Calculated properties

We ran mBEEF on CaCdZnSi<sub>2</sub> (I-4m2) and found that its volume is 20 Å³ per atom. We ran HSE06+D3 on Ag<sub>2</sub>Bi<sub>2</sub>O<sub>2</sub>SSe (P4mm) and found that its volume is 18 Å³ per atom. When Rb<sub>2</sub>PbSn<sub>2</sub>Se<sub>4</sub> (C2/m) is calculated with DFT (PBEsol), the volume is 32 Å³ per atom. When HfTiZr2O8 (C2) is calculated with r2SCAN+D3(BJ), the volume is 13 Å³ per atom. We ran DFT (PBEsol) on CuAl6 (C2/m) (at 15 GPa) and found that its volume is 14 Å³ per atom. When Mg<sub>2</sub>SbAs<sub>3</sub> (Cmc2<sub>1</sub>) is calculated with DFT (r2SCAN), the volume is 28 Å³ per atom. When SrTaNO2 (Pmc21) (-1% uniaxial strain along [010]) is calculated with DFT (r2SCAN), the volume is 13 Å³ per atom. We ran DFT (r2SCAN) on CsCl-type NiTi and found that its volume is 13 Å³ per atom. Measurements on NiTi (P21/m) find a volume of 13.70 Å³/atom (diffraction). When IrNiCu<sub>3</sub>Al<sub>5</sub> (P4mm) is calculated with MACE-MPA-0 (machine-learned potential), the volume is 13 Å³ per atom. We ran DFT (r2SCAN) on InAl<sub>4</sub>P<sub>4</sub>Sb (Imm2) and found that its volume is 23 Å³ per atom. We ran BEEF-vdW on NbGa<sub>12</sub> (Im-3) and found that its volume is 18 Å³ per atom. When YRhH6 (R-3m) (-2% uniaxial strain along [0001]) is calculated with SevenNet-0 (machine-learned potential), the volume is 9 Å³ per atom. When Ti6CrSb2 (Amm2) (at 6 GPa) is calculated with PET-OMAD-S (machine-learned potential), the volume is 16 Å³ per atom. When Cs<sub>2</sub>CaCu<sub>2</sub>S<sub>4</sub> (C2/m) is calculated with hybrid DFT (HSE06), the volume is 26 Å³ per atom. We ran DFT (PBEsol) on HfTiVTa2C5 (Pm) (+2.4% equibiaxial strain in (001)) and found that its volume is 11 Å³ per atom. We ran GAM on Pb<sub>4</sub>SSe<sub>2</sub>Te (P2/m) (1.5 GPa) and found that its volume is 32 Å³ per atom.